Computed values

A 2D slab of Ge2 S1 Se1 (biaxial in-plane strain ε = +1.5%) was studied in PBEsol, where its mean distance to the nearest neighbour equals 2.439 Å, its height between the outermost atoms equals 2.480 Å, its shortest distance from Ge to its first shell of neighbours equals 2.367 Å and its longest distance from Ge to its first shell of neighbours equals 2.652 Å. Within HSE06@PBE, As1 H1 Li4 (I4$_{1}$/a, No. 88) is found to have a calculated smallest direct gap of 2.051 eV. Within r²SCAN, K6 Ni1 O14 V6 (R-3, No. 148) is found to have a largest spin moment on one atom of 1.640 μB. Within PBEsol, Cr6RuIrN2 (P4/mmm) (remark: doubtful: it includes the strain energy of another functional's geometry) is found to have an energy of formation of -0.31 eV/atom. Ga1 N3 Sc1 Y1 (P3m1, No. 156) was studied in PBE0, where its calculated smallest direct gap equals 3.702 eV. Within PBE, Ga3P2As (Imm2) (-2.4% uniaxial strain along [001]) is found to have a calculated band gap of 1.06 eV. rhombohedral perovskite caesium germanium iodide was studied in PBEsol (remark: without LO-TO splitting), where its top optical phonon equals 130 cm-1. As2 Ba1 Ru2 (I4/mmm, No. 139) (pressure: 20 GPa) was studied in optB88-vdW, where its density of states within about 0.2 eV of the Fermi level equals 0.364 states/eV per atom. tetragonal stannous oxide (-1.2% equibiaxial strain in (001)) was studied in LAK, where its calculated band gap equals 0.00 eV. Experimentally, unstrained SnO (P4/nmm) has a band gap of 0.7 eV (indirect, approximate). Ge1 O6 Sn1 Zn2 (R3, No. 146) (+0.8% equibiaxial strain in (0001)) was studied in vdW-DF-cx, where its mean electron mass equals 0.20 m_e. Within PBE, As2 Ga1 In2 N1 (I-4m2, No. 119) (remark: doubtful) is found to have an elastic constant C44 of 40.56 GPa, a Poisson's ratio (Hill average) of 0.298, a Vickers hardness (empirical estimate) of 4.850 GPa, a longitudinal speed of sound in a polycrystal of 4.436 km/s, a transverse speed of sound in a polycrystal of 2.381 km/s and an elastic Debye temperature of 279.8 K. Within PBEsol, Al1 Ga1 O3 (Cm, No. 8) (-0.8% equibiaxial strain in (100)) is found to have a lattice constant a of 12.14 Å, a lattice constant b of 2.960 Å, a lattice constant c of 5.692 Å, a density of 4.836 g/cm³, a mean distance to the nearest neighbour of 1.824 Å and a shortest distance from O to its first shell of neighbours of 1.776 Å. GdPrIn (Pnma) was studied in PBE+U, where its energy of formation equals -0.35 eV/atom. Mo1 S1 Se1 (P6$_{3}$mc, No. 186) was studied in PBE+D3(BJ), where its hole mass (harmonic mean over directions) equals 0.792 m_e. Within PBE, galena (lead sulphide) (Fm-3m, No. 225) (ε_[001] = +1.5%, uniaxial) is found to have a volume of 27.7 Å³/atom. Experiment gives unstrained PbS (Fm-3m) a volume of 26.15 Å³/atom (diffraction). Within GFN1-xTB (tight binding), As1 In4 P3 (P3m1, No. 156) is found to have a bulk modulus of 64 GPa. Re1 Se8 W3 (P-6m2, No. 187) was studied in PBE+D3(BJ) (remark: without LO-TO splitting), where its top optical phonon equals 305 cm-1. Within PBE+SOC, WMoTe4 (P-6m2) is found to have a mean electron mass of 0.46 m_e. Within PBEsol, Hg2 Se4 Ti1 (I-4, No. 82) is found to have an energy of formation of -0.45 eV/atom. Within MACE-MPA-0 (machine-learned potential), TaNbCo4 (F-43m) is found to have a volume of 12.8 Å³/atom. Within PW91, ilmenite-type MnNiO$_{3}$ (R-3, No. 148) (ε_[1-100] = +1.5%, uniaxial) (remark: not the ground state) is found to have a largest spin moment on one atom of 2.909 μB. In experiments on unstrained MnNiO3 (R-3), the ordered moment is 2.2 μB (for Mn, neutron diffraction). Ba1 Ca1 Hf1 O6 Zr1 (Pmmm, No. 47) was studied in PBE0, where its calculated band gap equals 5.74 eV. Within LDA, 4H-SiC (P63mc) (+1.5% biaxial strain in the (0001) plane) is found to have an energy relative to the unstrained cell of 8.461 meV/atom and a mean in-plane stress, positive in tension of 8.668 GPa. HgMg3S2Se2 (P3m1) (-3% biaxial strain in the (11-20) plane) was studied in r²SCAN, where its energy relative to the unstrained cell equals 10.42 meV/atom and its mean in-plane stress, positive in tension equals -2.062 GPa.